formula	space group	case	method	result	lab value
AgSbTe2	P42/mmc, tetragonal	-	DFT (r2SCAN)	ρ 7.182 g/cm^3; mean NN distance 2.972 Å; length of lattice vector a 6.130 Å; lattice parameter c 11.93 Å; shortest interatomic distance involving Ag 2.939 Å	AgSbTe2 (Fm-3m): density = 7.12 g/cm³ (composition may be Ag19Sb29Te52)
TiPdAgSi	F-43m	-	DFT (PBEsol)	ρ 8.118 g/cm^3; mean NN distance 2.681 Å; length of lattice vector a 6.193 Å; average of the 8 shortest interatomic distances from the Si site 2.681 Å	-
Hf3Si3N8	R3	-	DFT (PBEsol)	ρ 7.511 g/cm^3; mean NN distance 1.811 Å; length of lattice vector a 9.153 Å; lattice parameter c 6.689 Å; average of the 4 shortest interatomic distances from the Hf site 2.093 Å	-
VNbTiN3	P-6m2, hexagonal	0% unlike-species pairs, P-6m2 ordering	DFT (PBE)	ρ 6.585 g/cm^3; mean NN distance 2.135 Å; length of lattice vector a 2.875 Å; lattice parameter c 16.46 Å	-
SnC	P-6m2, hexagonal	-	rev-vdW-DF2	ρ 7.386 g/cm^3; mean NN distance 2.457 Å; length of lattice vector a 3.333 Å; lattice parameter c 3.055 Å; shortest interatomic distance involving Sn 2.457 Å	-
Bi3Sn5	R3m, rhombohedral	-	DFT (PBE)	ρ 8.056 g/cm^3; mean NN distance 3.155 Å; length of lattice vector a 8.928 Å; lattice parameter c 10.93 Å; average of the 3 shortest interatomic distances from the Sn site 3.156 Å	-
Al2Ga3InP6	Cm, monoclinic	-	DFT (r2SCAN)	ρ 3.686 g/cm^3; mean NN distance 2.372 Å; length of lattice vector a 20.28 Å; b 3.898 Å; lattice parameter c 6.424 Å; β (conventional cell) 90.04 deg	-
ZnPdLa4O8	C2/m, monoclinic	-	DFT (PBE)	ρ 6.505 g/cm^3; mean NN distance 2.157 Å; length of lattice vector a 13.53 Å; b 3.949 Å; lattice parameter c 8.256 Å; β (conventional cell) 98.19 deg	-
ZnCdS2	P3m1, trigonal	38% unlike-species pairs, P3m1 ordering	DFT (PBEsol)	ρ 4.579 g/cm^3; mean NN distance 2.382 Å; length of lattice vector a 3.938 Å; lattice parameter c 26.14 Å	-
RhRu	R-3m, rhombohedral	-	DFT (PBEsol)	ρ 12.63 g/cm^3; mean NN distance 2.662 Å; length of lattice vector a 2.662 Å; lattice parameter c 13.11 Å; average of the 12 shortest interatomic distances from the Rh site 2.666 Å	-
Al6Ni	I4/mmm, tetragonal	-	DFT (PBEsol)	ρ 3.503 g/cm^3; mean NN distance 2.662 Å; length of lattice vector a 2.797 Å; lattice parameter c 26.73 Å; average of the 8 shortest interatomic distances from the Ni site 2.482 Å	-
TiSi2O6	C2	-	DFT (r2SCAN)	ρ 2.574 g/cm^3; mean NN distance 1.640 Å; length of lattice vector a 9.327 Å; b 4.911 Å; lattice parameter c 5.637 Å; β (conventional cell) 91.09 deg	-
Li4LaCaGe4	C2/m, monoclinic	-	DFT (PBE)	ρ 4.038 g/cm^3; mean NN distance 2.689 Å; length of lattice vector a 12.18 Å; b 4.240 Å; lattice parameter c 8.436 Å; β (conventional cell) 110.2 deg	-
Ta2Hf	Fd-3m, cubic	-	DFT (PBE)	ρ 14.88 g/cm^3; mean NN distance 2.933 Å; length of lattice vector a 7.843 Å; average of the 6 shortest interatomic distances from the Ta site 2.773 Å	-
body-centered cubic Tc	-	-	DFT (PBE)	ρ 11.15 g/cm^3; mean NN distance 2.665 Å; length of lattice vector a 3.078 Å; shortest interatomic distance involving Tc 2.665 Å	Tc (P63/mmc): density = 11.5 g/cm³ (at STP)
Pb4SSe3	Pmmm, orthorhombic	-	DFT (PBEsol)	ρ 8.213 g/cm^3; mean NN distance 3.008 Å; length of lattice vector a 4.278 Å; b 6.059 Å; lattice parameter c 8.562 Å; average of the 6 shortest interatomic distances from the Pb site 3.027 Å	-
W2CsS6	Fd-3m, cubic	-	DFT (PBEsol)	ρ 4.740 g/cm^3; mean NN distance 2.518 Å; length of lattice vector a 12.48 Å; average of the 2 shortest interatomic distances from the S site 2.349 Å	-
Pb2CGe	P-6m2, hexagonal	-	rev-vdW-DF2	ρ 7.898 g/cm^3; mean NN distance 2.638 Å; length of lattice vector a 4.569 Å; lattice parameter c 5.803 Å; average of the 3 shortest interatomic distances from the Pb site 2.638 Å	-
stannite-type ZnCu2GeSe4	-	-	DFT (r2SCAN)	ρ 5.535 g/cm^3; mean NN distance 2.406 Å; length of lattice vector a 5.580 Å; lattice parameter c 11.20 Å; average of the 4 shortest interatomic distances from the Se site 2.419 Å	density = 5.52 g/cm³ (stannite, X-ray), a = 5.61, c = 11.046 Å (diffraction)
TaInYKO6	P4mm, tetragonal	-	PBE+D3(BJ)	ρ 6.373 g/cm^3; mean NN distance 2.134 Å; length of lattice vector a 4.004 Å; lattice parameter c 8.447 Å; average of the 5 shortest interatomic distances from the In site 2.106 Å	-
InKBr2	P-3m1, trigonal	-	DFT (r2SCAN)	ρ 3.572 g/cm^3; mean NN distance 3.309 Å; length of lattice vector a 4.572 Å; lattice parameter c 8.057 Å; average of the 6 shortest interatomic distances from the In site 3.344 Å	-
BiSnCuIn	P3m1, trigonal	-	DFT (PBE)	ρ 8.034 g/cm^3; mean NN distance 2.821 Å; length of lattice vector a 4.541 Å; lattice parameter c 5.858 Å; average of the 8 shortest interatomic distances from the In site 3.139 Å	-
Bi3BePS4	P-43m, cubic	-	DFT (PBE)	ρ 5.896 g/cm^3; mean NN distance 2.429 Å; length of lattice vector a 6.073 Å; average of the 6 shortest interatomic distances from the Bi site 2.933 Å	-
pyrite-type PdS2	-	-	DFT (PBE)	ρ 5.365 g/cm^3; mean NN distance 2.203 Å; length of lattice vector a 5.955 Å; average of the 4 shortest interatomic distances from the S site 2.407 Å	PdS2 (phase not stated): density = 4.92 g/cm³ (phase prepared at 63 kbar, 1450 C, pycnometry)